With PBE, we obtain for a (110)-oriented surface of YLuN2 in P4/mmm (4.7 Å thick film) an electron affinity χ of 2.2 eV.
Calculations on ZnTa3Ga in Cmmm with PET-OMat-S (machine-learned potential) yield a bulk modulus of 176 GPa.
With r²SCAN, we obtain for a (100)-oriented surface of ordered Hf0.5Zr0.5O2 in Pmmn (7.1 Å thick film) an ionization potential of 6.1 eV.
With HSEsol, we obtain for the (11-20) surface of Ga3As2Sb in P3m1 (8.2 Å film) an ionization potential of 5.3 eV.
With PBEsol, we obtain for silicon replacing tungsten (SiW) in HfWO4 in Cmmm (substitution level 1/4) a substitution energy of -2.8 eV.
With PBE, we obtain for ZrHf2SiO8 in Pmmm a highest Γ-point phonon frequency of the simulation cell of 854.8 cm-1.
Calculations on a (100)-oriented surface of Mn2FeSn in Ama2 (6.4 Å thick film) with PBE yield a net magnetization of 2.2 μ_B/atom.
Calculations on a sheet of Sb4Se3Te3 in Pmn21 (1 layer) with HSE06@PBE yield an ionization potential of 4.6 eV.
With PBE+D3, we obtain for tetratin triphosphide (Sn4P3) in R-3m an average volume per atom of 24 Å3/atom.
With PBEsol, we obtain for neutral lithium at an interstitial site (Li_{i}) in rocksalt zinc monoxide (cell size N_atoms = 32) a theoretical widest band gap in the vicinity of the Fermi level of 0.809 eV and a theoretical occupied-unoccupied gap of 0.000 eV. When undoped ZnO (wurtzite, P63mc) is measured, the band gap is 3.37 eV.
Calculations on GeS2 in P42/nmc with PBE+D3(BJ) yield a unit-cell parameter a of 3.486 Å, a lattice constant c of 10.84 Å, a density ρ of 3.446 g/cm3, an average nearest-neighbor distance ⟨dNN⟩ of 2.250 Å and a mean interlayer distance of 5.421 Å. Measurements on GeS2 (P42/nmc) find a = 3.469, c = 10.975 Å (powder, Rietveld refinement). Measurements on GeS2 (orthorhombic, Fdd2) find a density of 3.01 g/cm³ (298 K).
Calculations on a (010)-oriented surface of Hg3ZnSe2Te2 in Cm (6.6 Å thick film) with PBEsol yield an electron affinity χ of 4.2 eV.
Calculations on a neutral vacant molybdenum site (VMo) in ordered W0.5Mo0.5B2 in R3m (cell size N_atoms = 24) with LDA yield a mean outward NN displacement Δr around the defect of -0.032 Å and a maximum host-atom displacement of 0.054 Å.
With r2SCAN+D3(BJ), we obtain for a free-standing 2D crystal of Ti2Te2P in R-3m (3-layer slab) a cleavage energy Ecl of 0.4 J/m2.
With PBEsol, we obtain for vanadium replacing tungsten in ordered W0.5Mo0.5N in P-3m1 (substitution level 1/9) a substitution energy of -1.8 eV.
Calculations on neutral hydrogen at an interstitial site (H_{i}) in δ′-niobium(III) nitride in P6_3/mmc (cell size N_atoms = 36) with PBE yield a maximum host-atom displacement of 0.056 Å.
With GLLB-SC, we obtain for neutral selenium on the lead site (SePb) (next to 3 Se and 3 Te) in Pb2MgSeTe2 in P3m1 (cell size N_atoms = 24) a theoretical widest band gap in the vicinity of the Fermi level of 0.585 eV and a theoretical occupied-unoccupied gap of 0.585 eV.
With HSE06@PBE, we obtain for ordered MoSe1.75S0.25 in R3m a theoretical smallest direct gap of 1.768 eV.
With r²SCAN, we obtain for neutral hydrogen at an interstitial site (H_{i}) in ordered Sn0.0625Si0.4375Ge0.5 in I-4m2 (cell size N_atoms = 32) a maximum host-atom displacement of 0.505 Å.
With HSE06@PBE, we obtain for a (100)-oriented surface of GeZrO4 in Cmmm (6.6 Å thick film) an electron affinity χ of 5.9 eV.
Calculations on a neutral vacant bismuth site (VBi) in a sheet of BiSbTe3 (pure-element reservoirs, 20-atom supercell) with PBE yield a ΔEf of 2.0 eV.
Calculations on MgCdZn2Se4 in Pm with PBE yield an average volume per atom of 26 Å3/atom.
With PBEsol, we obtain for a (001)-oriented surface of ruthenarsenite (ruthenium monoarsenide) (12.7 Å thick film) a theoretical energy gap of 0.0 eV.
Calculations on AgCuPO4 in P21/c with PBE0 yield a theoretical widest band gap in the vicinity of the Fermi level of 2.444 eV and a theoretical occupied-unoccupied gap of 1.308 eV.
Calculations on a (010)-oriented surface of petříčekite (copper diselenide) (12.5 Å thick film) with r2SCAN+rVV10 yield a work function φ of 5.3 eV.
Calculations on Ga3Al2Sb5 in Imm2 with HSE06@PBE yield a theoretical energy gap of 0.9 eV. Measurements on Al0.4Ga0.6Sb (alloy, F-43m) find a band gap of 1.16 eV (300 K, cast ingot, p-type 8.6e17 to 2.8e18 cm-3, optical).
With BLYP, we obtain for Ba2MoWO8 in I-4 an average volume per atom of 18 Å3/atom.
Calculations on a (110)-oriented surface of gallium monophosphide (GaP) (11.6 Å thick film) with HSE06@PBE yield a theoretical smallest direct gap of 2.440 eV. In the lab, bulk GaP (sphalerite, F-43m) shows a smallest direct gap of 2.9 eV.
Calculations on LiSr2CoN2 in P42/mnm with PBE yield a maximum site-projected spin moment of 1.533 μB.
Calculations on a (001)-oriented surface of W3Ge2Si4 in C2/m (13.5 Å thick film) with PBEsol yield a γ_surf of 2.9 J/m2.
Calculations on ilmenite-type LiTaO3 in R-3 with PBE yield a unit-cell parameter a of 5.246 Å, a lattice constant c of 14.45 Å, a density ρ of 6.824 g/cm3, an average nearest-neighbor distance ⟨dNN⟩ of 1.965 Å and a shortest interatomic distance of 1.916 Å. Experimentally, LiTaO3 (R3c) has a density of 7.454 g/cm³.
With PET-OMAD-S (machine-learned potential), we obtain for a (110)-oriented surface of B2 ruthenium monoaluminide (8.4 Å thick film) a γ_surf of 2.3 J/m2.